First-principles data

SrZn2N2 (space group P6_3/mmc); DFT-HSE06; energy of the cheapest swap of two unlike atoms: 3.53 eV
Ca2LaRh2O7 (space group Cmc21); r2SCAN+rVV10; calculated band gap: 0.00 eV
Ti3Te2O12 (space group R-3); DFT-r2SCAN; hole self-trapping energy: 0.55 eV; depth of the self-trapped hole's level: 1.67 eV; depth of the level of a hole self-trapped on O: 1.67 eV
Mg2CdTe3 (space group Cc); HSE06 with spin-orbit coupling; share of Rashba's pattern in the conduction edge's spins in HSE06: 0.00 %; valley splitting of the valence edge in HSE06: 0.000 meV; excess of the least direct gap over the band gap with spin-orbit coupling in HSE06: 0.00 eV
PtMoN2 (space group P-6m2); DFT-r2SCAN; density: 11.45 g/cm³; cohesive energy: 5.46 eV/atom; states at Fermi level: 0.675 per eV per atom
CuZnGa2Al(NH3)Se5S (space group Pmn21); rev-vdW-DF2; net moment: 0.00 μB/atom
WMoS4 (space group Pmma), (100) surface, against: TiO2; r2SCAN+rVV10; semilocal ionisation energy: 5.40 eV; semilocal electron affinity: 4.44 eV
RbLaSi2Te2O12 (space group P312); DD-RSH-CAM; calculated band gap by DD-RSH-CAM: 7.58 eV
GaB6 (space group C2/m); DFT-r2SCAN; energy of formation: 0.07 eV/atom
Ti3Sb (space group Pm-3n); DFT-r2SCAN; volume: 17.9 Å³/atom; vs observed: volume = 17.76 Å³/atom (diffraction)
Ca4V2O9 (space group P-1); r2SCAN+U; volume: 14.9 Å³/atom
PdSn2 (space group F-43m), neutral missing Pd atom, Pd-rich; DFT-r2SCAN; defect formation energy: 0.17 eV
LiTa2B6 (space group P6/mmm), (30-32) surface; DFT-r2SCAN; surface energy: 2.85 J/m2
MgV2O6 (space group Pbcn); a learned potential, on slabs that it relaxed and DFT didn't; mean surface energy of the equilibrium shape, from slabs that a learned potential relaxed and DFT didn't: 0.55 J/m²; share of the equilibrium shape on its main form of face, from slabs that a learned potential relaxed and DFT didn't: 64 %; flatness of the equilibrium shape, from slabs that a learned potential relaxed and DFT didn't: 1.02; elongation of the equilibrium shape, from slabs that a learned potential relaxed and DFT didn't: 1.79; sphericity of the equilibrium shape, from slabs that a learned potential relaxed and DFT didn't: 0.85
PbZr2SnSe2S4 (space group Pmn21); r2SCAN+rVV10; energy of formation: -1.29 eV/atom
TlBO3 (space group R-3c), (10-14) surface, on: cation; DFT-r2SCAN; adsorption energy of H2O on a metal or metalloid ion: -0.97 eV; adsorption energy of NH3 on a metal or metalloid ion: -1.17 eV; adsorption energy of H2O on a metal or metalloid ion less that of NH3: 0.20 eV
Ag3SiO4 (space group C2/c); DFT-r2SCAN (remark: the magnetic order is undecided); largest atomic moment: 0.12 μB; magnetisation: 0.07 T; size of the spin polarisation at Fermi level: 18 %; lead of parallel spins over the best other order: 2 meV per magnetic atom
SiTe2 (space group Ibam); r2SCAN+rVV10; net moment: 0.00 μB/atom
infinite-layer SrCuO2; r2SCAN+U; density: 5.76 g/cm³; energy above competing phases: 11 meV/atom; vs observed: SrCuO2 (Cmcm): density = 5.32 g/cm³ (single crystal, X-ray density)
Hg2Nb2O7 (space group Ima2), (011) surface; DFT-r2SCAN (remark: may be polar); surface energy: 1.07 J/m2
LiCuO2 (space group R-3m), (10-11) surface; r2SCAN+U+rVV10; surface energy: 1.46 J/m2
L12 Pd3Sn (space group Pm-3m); DFT-r2SCAN; mean surface energy of the equilibrium shape: 1.37 J/m²; share of the equilibrium shape on its main form of face: 54 %; flatness of the equilibrium shape: 1; elongation of the equilibrium shape: 1; sphericity of the equilibrium shape: 0.94; formation energy of a 5 nm particle: -0.325 eV per atom
Ca9Sc2O12 (space group C2/m), (10-1) surface; DFT-r2SCAN; surface energy: 0.84 J/m2
Ta6C5 (space group C2/m), (131) surface; BEEF-vdW, on RPBE's structures; adsorption energy of O by BEEF-vdW: -1.37 eV
W2AlGeB2 (space group Amm2); DFT-PBEsol; density: 11.74 g/cm³; energy above competing phases: 146 meV/atom; states at Fermi level: 0.36 per eV per atom
HgBeF4 (space group I4_1/a); DFT-r2SCAN; energy of formation: -2.55 eV/atom
AuGe7V16O48 (space group P1); r2SCAN+U; bulk modulus: 181 GPa
Rb2Na12Sr3Te10 (space group R-3m); vdW-DF-cx; energy of formation: -1.09 eV/atom
Pr2CuGe6H3 (space group C2/m); DFT-r2SCAN (remark: 4f moments left out); largest atomic moment: 0.08 μB; magnetisation: 0.02 T; size of the spin polarisation at Fermi level: 36 %
Bi6UO12 (space group R-3), elements: metals; DFT-r2SCAN; energy of the cheapest swap of two unlike atoms: 1.63 eV
Na6HgTe3 (space group I4/mmm); r2SCAN+rVV10; shear modulus: 14 GPa; Young's modulus: 35 GPa
Ni(BF4)F (space group Pnma), (001) surface; r2SCAN+U+rVV10; surface energy: 0.33 J/m2